Formula  Symmetry  Method  Result  lab value
szomolnokite (FeSO₄·H₂O)  -  r2SCAN+U  shear modulus 24.8 GPa; Young modulus 64.1 GPa; Poisson's ratio ν 0.29; crystallographic density D_x 3.07 g/cm³; bulk modulus B 47.0 GPa; universal anisotropy factor A_U 1.1  density = 3 g/cm³ (szomolnokite), bulk modulus = 45.2 GPa (high-pressure XRD)
HfGeTe  P4/nmm  r2SCAN+rVV10  interband imaginary permittivity ε″ at 3 eV 14; interband imaginary permittivity ε″ at 5 eV 16  -